First-principles data

We ran G0W0+BSE on Y2TeO6 in I-42m and found that its electron–hole binding energy of the lowest direct excitonic state is 1.205 eV, its lowest dipole-allowed exciton energy is 4.296 eV and its refractive index at 589 nm including excitonic effects is 1.932. When MnCu4S5 in I-4, #82 is calculated with MACE-MPA-0 (machine-learned potential), the second-order elastic constant C44 is 32.59 GPa, the Hill-averaged Poisson ratio is 0.368, the polycrystalline longitudinal elastic wave velocity v_l is 4.756 km s⁻¹, the aggregate shear-wave velocity V_S is 2.175 km s⁻¹ and the Debye temperature (elastic) is 278.7 K. We ran GW (G0W0 from PBE) on Tl2SnCl6 in Fm-3m, #225 (+1.5% biaxial strain in the (001) plane) and found that its theoretical band-gap energy is 4.26 eV. We ran DFT-HSE06 on GaAl3P3Sb in R3m, #160 and found that its theoretical band-gap energy is 1.21 eV. When NiCN2 in P6_3/mmc, #194 (on the lattice of PbCN2) is calculated with PBEsol+SOC, the theoretical band-gap energy is 0.00 eV. When chalcopyrite CuAlTe2 (+0.8% uniaxial strain along [100]) is calculated with DFT-PBEsol, the electron band mass is 0.10 m₀. When Pb5GeO8 in P-1, #2 is calculated with vdW-DF-cx (remark: doubtful), the directionally averaged hole effective mass (harmonic mean) is 1.495 m₀. When Fe6CoPt2Ni3 in P4mm, #99 is calculated with DFT-r2SCAN, the magnetization M is 1.85 Bohr magnetons per atom. When CaCoNiGe2 in I-4m2 is calculated with DFT-PBEsol, the bulk modulus K is 100 GPa. When MgCu2ZnO4 in Pmm2, #25 is calculated with LDA (VWN), the magnetization M is 0.00 Bohr magnetons per atom. We ran GAM on Ni7Sn in P-6m2 (remark: doubtful) and found that its formation energy from the elements is -0.11 eV atom⁻¹. We ran DFT-HSE06 on Ba2Y2O5 in P2_1/c, #14 (on the lattice of Ba2Bi2O5) (remark: doubtful: a control may not isolate what it is meant to, or may not be quite as described) and found that its theoretical direct band gap is 4.520 eV and its median energy of optical transitions is 8.975 eV. We ran HISS on Pd4Cu3Sn2 in C2/m (+2% biaxial strain in the (100) plane) and found that its theoretical band-gap energy is 0.00 eV. We ran DFT-HSE06 on PtIn2 in I4/mcm, #140 and found that its bulk modulus K is 104 GPa. When PO2 in Im-3, #204 is calculated with HSE06+BSE, the electron–hole binding energy of the lowest direct excitonic state is 2.228 eV, the lowest dipole-allowed exciton energy is 2.778 eV, the onset of the high-absorption region (α ≥ 10/μm) is 3.875 eV, the R at 589 nm is 10.51 % and the 589 nm refractive index is 1.959. We ran DFT-PBEsol on wolframite InNbO4 (+1% uniaxial strain along [010]) and found that its electron band mass is 1.10 m₀. We ran r2SCAN+rVV10 on C14H14N4O6 in P-1, #2 and found that its theoretical direct band gap is 2.280 eV. We ran DFT-PBEsol on Rb3NaAu2P2 in Pm, #6 and found that its formation energy from the elements is -0.42 eV atom⁻¹. When Ti3NiS6 in R-3, #148 (+3% uniaxial strain along [1-100]) is calculated with GFN1-xTB (tight binding) (remark: doubtful: it relaxed to a cell whose proportions differ from the given one's by over 8%), the V/N is 17.3 Å³/atom. Experimentally, unstrained Ti3NiS6 (R-3) has a volume of 16.95 Å³/atom (diffraction). We ran DFT-r2SCAN on Nb3NiO8 in Cm, #8 and found that its magnetization M is 0.17 Bohr magnetons per atom. We ran DFT-HSE06 on W2Ta3Ni in Cm, #8 and found that its density of electronic states g(E) within roughly 0.2 eV on either side of the Fermi level is 0.554 states/eV per atom. When FeNbF6 in Fm-3m (at 1.5 GPa) is calculated with DFT-r2SCAN, the largest local magnetic moment (spin contribution) is 3.693 Bohr magnetons. When AgGe in P6/mmm, #191 is calculated with PET-OMAD-S (machine-learned potential), the formation energy from the elements is 0.34 eV atom⁻¹. When SiO2 in P6_322, #182 (-1% uniaxial strain along [1-100]) is calculated with MACE-MPA-0 (machine-learned potential), the V/N is 16.1 Å³/atom. Experimentally, unstrained SiO2 (P3221) has a volume of 12.56 Å³/atom (diffraction). When CoPtNi2Si5 in Imm2, #44 (+4.5% biaxial strain in the (001) plane, other dimensions held) is calculated with DFT-PBEsol, the density of electronic states g(E) within roughly 0.2 eV on either side of the Fermi level is 0.451 states/eV per atom, the strain energy per atom is 57.40 meV atom⁻¹ and the average of the two in-plane principal stresses (tension taken as positive) is 13.83 GPa. When Cs2Rb2Mg4Sb3As in I4mm, #107 is calculated with DFT-PBEsol, the bulk modulus K is 20 GPa. When MgAg2SiS2TeSe in Cc, #9 is calculated with WC (remark: doubtful: it includes the strain energy of another functional's geometry), the formation energy from the elements is -0.30 eV atom⁻¹. When TiPdGe in P-62m, #189 is calculated with DFT-r2SCAN, the V/N is 15.5 Å³/atom. When it is measured, the volume is 15.52 Å³/atom (293 K, diffraction). When VPtGa in Cmcm, #63 (-4.5% uniaxial strain along [010], other dimensions held) is calculated with DFT-PBEsol, the density of electronic states g(E) within roughly 0.4 eV on either side of the Fermi level is 0.887 states/eV per atom, the largest local magnetic moment (spin contribution) is 1.062 Bohr magnetons and the uniaxial stress (+ tensile, − compressive) is -16.99 GPa. We ran HSE06+D3(BJ) on C24H12Cl4N4O2S8 in P-1, #2 (at 6 GPa) and found that its theoretical band-gap energy is 0.00 eV. When Ga3AlN3P in R3m, #160 (-0.5% biaxial strain in the (0001) plane) is calculated with evGW@r2SCAN, the theoretical band-gap energy is 1.13 eV. We ran DFT-HSE06 on AgHgPS2O2 in C2, #5 and found that its formation energy from the elements is -0.88 eV atom⁻¹.